{"formula": "SnIrRuTi", "sg": "I4̄m2", "xc": "vdW-DF2", "density of states N(E) averaged over approximately EF ± 0.4 eV [states/eV per atom]": 0.382}
{"formula": "Co₃Ir₃WNb", "sg": "Amm2", "case": "Mn_{Co} (site 2 of 2), 1/12 substitution", "xc": "HSE", "density of states N(E) averaged over approximately EF ± 0.4 eV [states/eV per atom]": 0.319, "spin polarization near the Fermi level [%]": 24.21, "total spin magnetic moment of the cell [μ_B]": 16.64, "highest spin moment of any atom [μ_B]": 3.839}
{"formula": "Zn₃Cu₄", "sg": "R3̄", "case": "Cd_{Zn}, 1/12 substitution", "xc": "HISS", "density of states N(E) averaged over approximately EF ± 0.4 eV [states/eV per atom]": 0.215}
{"formula": "Mo₃Nb₂Si₁₀", "sg": "Fmmm", "xc": "HSE03", "density of states N(E) averaged over approximately EF ± 0.4 eV [states/eV per atom]": 0.207}
{"formula": "TaMoCuAl8", "sg": "Cm", "case": "neutral Mo-on-Al antisite (next to 7 Al, 3 Cu and 2 Mo), 33-atom cell", "xc": "HSE", "density of states N(E) averaged over approximately EF ± 0.4 eV [states/eV per atom]": 0.240}
{"formula": "tungsten hemiboride (W₂B)", "sg": "I4/mcm", "case": "Ge_{W}, 1/16 substitution", "xc": "r²SCAN", "density of states N(E) averaged over approximately EF ± 0.4 eV [states/eV per atom]": 0.467}
{"formula": "ordered Sc₂As₀.₅Sb₀.₅Bi", "sg": "P2/m", "case": "Te_{Sb}, 1/4 substitution", "xc": "GGA-PBEsol", "density of states N(E) averaged over approximately EF ± 0.4 eV [states/eV per atom]": 0.292}
{"formula": "In₅Ni", "sg": "I4/mcm", "xc": "GGA-PBEsol", "density of states N(E) averaged over approximately EF ± 0.4 eV [states/eV per atom]": 0.342}
{"formula": "orthorhombic perovskite lanthanum vanadium trioxide", "xc": "EV93", "remark": "not the ground state", "density of states N(E) averaged over approximately EF ± 0.4 eV [states/eV per atom]": 0.467, "spin polarization near the Fermi level [%]": 99.39, "highest spin moment of any atom [μ_B]": 1.788, "expt.": "ordered moment 1.3 μB (distorted perovskite, for V, neutron scattering)"}
{"formula": "Al₂Ti", "sg": "I4₁/amd", "case": "Ni_{Ti}, 1/8 substitution", "xc": "HSEsol", "density of states N(E) averaged over approximately EF ± 0.4 eV [states/eV per atom]": 0.315}
{"formula": "NiCuAg5Zn", "sg": "Pmmm", "xc": "GGA-PBEsol", "density of states N(E) averaged over approximately EF ± 0.4 eV [states/eV per atom]": 0.391, "E_mix (ref. NiCu₆Zn and NiAg₆Zn, both P4/mmm) [meV per atom]": 30.88}
{"formula": "Mg2AgGeTe4", "sg": "I-42m", "case": "neutral Ge vacancy, 32-atom cell", "xc": "r2SCAN+D3(BJ)", "density of states N(E) averaged over approximately EF ± 0.4 eV [states/eV per atom]": 0.137}